Task: estimate the r2SCAN-L result for rhombohedral In5N4P in R3m, no. 160 (-1.5% uniaxial deformation along [0001]).
Answer: electronic DOS in a window of about ±0.2 eV centered on the Fermi energy 0.069 states/eV per atom

In experiments on LiBO2 (P21/c), the optical gap is 7.56 eV (vacuum-UV transmission cutoff).
Q: What does DFT (r2SCAN) give for tetragonal lithium metaborate?
A: The theoretical energy band gap is 8.08 eV.

In experiments on Ag2SO4 (Fddd), a = 5.796, b = 10.224, c = 12.667 Å (diffraction, on the paper's own axes) and the density is 5.45 g/cm³ (302 K).
Task: estimate the DFT-PBEsol result for thenardite-type silver sulfate.
Answer: lattice parameter along the a axis 5.468 Å, lattice parameter b 11.36 Å, c 12.22 Å, calculated density 5.456 g cm⁻³ and average nearest-neighbor distance 1.720 Å

Task: estimate the r2SCAN+D3(BJ)-ATM result for monoclinic NaLiSrBr4 in Cm, no. 8.
Answer: electron effective mass m* 0.37 m_e

Q: What does r2SCAN+D3(BJ) give for tetragonal ZrIrPtZn in I-4m2, no. 119?
A: The theoretical energy band gap is 0.00 eV.

Task: estimate the B1WC result for monoclinic PdGeS4 in P2/m, no. 10 (pressure: 2 GPa).
Answer: theoretical energy band gap 0.82 eV

Task: estimate the SOGGA result for SnGe3C2 in P3m1 (at 5 GPa).
Answer: average volume per atom 15.9 Å3/atom

Q: What does MACE-MPA-0 (machine-learned potential) give for Be2PN3 in Cmc21 (at 5 GPa)?
A: The average volume per atom is 7.7 Å3/atom.

Task: estimate the DFT (r2SCAN) result for monoclinic Na2NiZnO4 in P2/m, no. 10 (+2.4% uniaxial deformation along [100]) (remark: without LO-TO splitting).
Answer: highest-frequency Γ mode without LO–TO splitting 565 1/cm

Task: estimate the optB88-vdW result for orthorhombic IrB (iridium monoboride) in Pnma, no. 62 (remark: doubtful).
Answer: electronic DOS in a window of about ±0.2 eV centered on the Fermi energy 0.126 states/eV per atom and energy per atom referenced to the P4/nmm structure -38.99 meV atom⁻¹

Task: estimate the GW (G0W0@HSE06) result for monoclinic CaZn2PCl3 in Pm, no. 6.
Answer: theoretical energy band gap 3.79 eV

Task: estimate the DFT (r2SCAN) result for tetragonal LaCu2Ga2 in I4/mmm, no. 139.
Answer: wavenumber of the lowest-lying optical phonon at the Brillouin zone centre (negative if imaginary) 39.24 1/cm